{"compound": "Al2NP", "space_group": "R3m, #160", "system": "+1.6% biaxial strain in the (10-10) plane", "method": "rev-vdW-DF2", "average volume per atom [Å3/atom]": 15}
{"compound": "sulvanite Cu3VS4", "space_group": "P-43m", "method": "PET-MAD-S 1.6 (machine-learned potential)", "average volume per atom [Å3/atom]": 20, "measured": "volume = 19.59 Å³/atom (diffraction)"}
{"compound": "GaSeS", "space_group": "Pmna", "method": "DFT (PBEsol)", "remark": "doubtful: it relaxed to a cell whose proportions differ from the given one's by over 8%", "average volume per atom [Å3/atom]": 23}
{"compound": "C14H12F12I2N2", "space_group": "P-1, #2", "system": "at 2 GPa", "method": "DFT-LDA", "average volume per atom [Å3/atom]": 10, "measured": "C14H12F12I2N2 (P-1) at ambient pressure: volume = 12.08 Å³/atom (90 K, diffraction)"}
{"compound": "Pt10SeS7", "space_group": "P1", "method": "DFT (PBEsol)", "average volume per atom [Å3/atom]": 17}
{"compound": "ZrAuSn", "space_group": "Pnma, #62", "method": "PET-OMAD-S (machine-learned potential)", "average volume per atom [Å3/atom]": 20}
{"compound": "ZnTe", "space_group": "P6422, #181", "system": "-1.2% biaxial strain in the (11-20) plane", "method": "WC", "average volume per atom [Å3/atom]": 25, "measured": "unstrained ZnTe (F-43m): volume = 28.08 Å³/atom (diffraction)"}
{"compound": "Hg4Zn2S3Te3", "space_group": "P3m1", "system": "at 6 GPa", "method": "Stillinger-Weber (force field)", "average volume per atom [Å3/atom]": 25}